First-principles data

[r2SCAN] YPtB₄ in I4/mmm: C11 = 429 GPa, C12 = 107 GPa, C13 = 82.2 GPa, C33 = 465 GPa, C44 = 95.3 GPa, C66 = 122 GPa
[r2SCAN] PdSbSe in P213: mean atoms-in-molecules (AIM) charge on Pd = -0.18 e, mean atoms-in-molecules (AIM) charge on Sb = 0.69 e, mean atoms-in-molecules (AIM) charge on Se = -0.51 e
[r2SCAN+U] Na4CuTeO6 in C2/c: Vzz at the Cu nucleus = -9.47 ×10²¹ V/m², copper electric field gradient (EFG) asymmetry parameter = 0.31, magnitude of e²qQ/h at the Cu site = 50.4 MHz, frequency of the uppermost Cu NQR line = 25.6 MHz, Vzz at the Te nucleus = 8.22 ×10²¹ V/m², tellurium electric field gradient (EFG) asymmetry parameter = 0.16
[r2SCAN] Sr6NiAg in P-31c: formation energy = -0.04 eV per atom
[r2SCAN] Na₃AlCr₂S₆ in C2/m: Al magnetic moment = 0.04 μB, Cr magnetic moment = 2.80 μB
[r2SCAN] Pd₅Se in C2/m: imaginary part of the interband dielectric function at 0.5 eV = 64, imaginary part of the interband dielectric function at 0.75 eV = 54, imaginary part of the interband dielectric function at 1 eV = 49, imaginary part of the interband dielectric function at 1.25 eV = 38, imaginary part of the interband dielectric function at 1.5 eV = 29, imaginary part of the interband dielectric function at 2 eV = 20
[r2SCAN] Li₂PbGeO₄ in Pmn2₁: mean atomic volume = 12.5 Å³ per atom
[r2SCAN+rVV10] Rb₃Ca₂USe₆ in C2/m: nearest-neighbour U–Se distance = 2.78 Å, nearest-neighbour Ca–Se distance = 2.96 Å, nearest-neighbour Rb–Se distance = 3.37 Å
[HSE06] ThAsSe in P4/nmm: theoretical Eg^SOC = 0.00 eV [lab value: band gap 0 eV (metallic, no gap)]
[r2SCAN+rVV10] C₂₈H₃₄N₄O₄ in P-1: formation energy = -0.14 eV per atom
[r2SCAN] ScPtCuAu in I-4m2: occupation n_5d per Au atom = 9.6, centroid of the occupied Au 5d PDOS (EF = 0) = -5.49 eV
[HSE06] strontium digermanide (SrGe₂) in P6₃mc: theoretical energy gap = 0.00 eV
[r2SCAN+U] Pb2V3O9 in P1: electron band mass = 4.10 m₀
[r2SCAN] MgZrZn₄ in P6/mmm: Zr-4d N(EF) per eV per Zr atom = 0.89, Zn-3d N(EF) per eV per Zn atom = 0.009
[r2SCAN] VMo₂Cr in P4/mmm: formation energy = 0.01 eV per atom
[r2SCAN shifted to the HSE06 gap] K₂Pt(CO₃)₂ in C2/m: static refractive index n(0) = 1.70, electronic contribution to the dielectric constant = 2.88, index of refraction n for 589 nm light = 1.72, zero-frequency electronic birefringence Δn(0) = 0.176, birefringence at 589 nm = 0.191, Abbe number = 41
[r2SCAN] NdCo₃Ga₂ in P6/mmm: formation energy = -0.26 eV per atom
[HSE06] Na₃UCl₇ in P1: theoretical energy gap = 3.21 eV
[r2SCAN] LiPrW2O8 in P-1: effective mass of holes at an angle of 3° to [1−10] = 3.4 m₀, effective mass of holes at an angle of 4° to [110] = 6.1 m₀, hole effective mass mh* at 5° from the (001) normal = 15 m₀
[r2SCAN+rVV10] LaAuTeS in Pbcm: occupation n_5d per La atom = 1.8, occupation n_4f per La atom = 0.2, occupied La 4f band center relative to the valence band maximum = -1.81 eV, occupation n_5d per Au atom = 9.7, occupied Au 5d band center relative to the valence band maximum = -4.09 eV, occupation n_5s per Te atom = 1.7
[r2SCAN] BaSm₂Sc₂O₇ in P4₂/mnm: energy separation ΔE to the next valence band = 0.00 eV
[r2SCAN] Y₂Pt₂In₃ in C2/m: formation energy = -0.91 eV per atom
[r2SCAN+rVV10] BaEuCu2Sb2 in P-3m1: Ba-5d N(EF) per eV per Ba atom = 0.27, Eu-5d N(EF) per eV per Eu atom = 0.22, Eu-4f N(EF) per eV per Eu atom = 0.31, Cu-3d N(EF) per eV per Cu atom = 0.021, Sb-5s N(EF) per eV per Sb atom = 0.002, Sb-5p N(EF) per eV per Sb atom = 0.061
[r2SCAN+rVV10] Ba₂Pt₄SnBi₃ in P-4m2: intensity reflection coefficient at 450 nm = 40 %, intensity reflection coefficient at 550 nm = 50 %, intensity reflection coefficient at 633 nm = 57 %, intensity reflection coefficient at 650 nm = 57 %